Computed values

TPSS predicts that rhombohedral intermetallic CoAg3 (#166) has a calculated E_gap of 0.00 eV.
DFT-PBE gives an atomically thin sheet of tungsten molybdenum sulfide WMoS4 (cell parameters taken from WMoSe4) a conduction band minimum below the vacuum level of 4.75 eV.
GFN1-xTB (tight binding) predicts that zinc-blende aluminum monophosphide (under biaxial strain of -1.2% in the (110) plane) has a strain energy per atom of 2.782 meV atom⁻¹ and a ⟨σ∥⟩ (tension positive) of -1.746 GPa.
DFT-PBE predicts that trigonal indium aluminum phosphide InAl2P3 (#156) ([1-100] axis strained uniaxially by +2%) has an average Poisson strain of -0.494 %.
SevenNet-l3i5 (machine-learned potential) gives a sheet of Ge2SbAlS5 (-0.8% biaxial strain in its plane) a strain energy per atom of 0.418 meV atom⁻¹ and a mean normal membrane stress (tension positive) of -0.545 N/m.
DFT-r2SCAN gives 6H-carborundum (relaxed from P63mc polymorph 1) an energy difference ΔE with respect to the R3m phase of -0.35 meV atom⁻¹.
In the lab, Rb2S (Fm-3m) shows a volume of 37.31 Å³/atom (diffraction). PET-OMAD-S (machine-learned potential) predicts that antifluorite dirubidium sulfide (#225) has a mean atomic volume of 37.6 Å3/atom.
DFT-PBEsol predicts that monoclinic LiGeTaO5 (#15) ([010] axis strained uniaxially by +1.2%) (remark: doubtful) has a harmonic mean of the directional hole effective masses of 3.559 m0.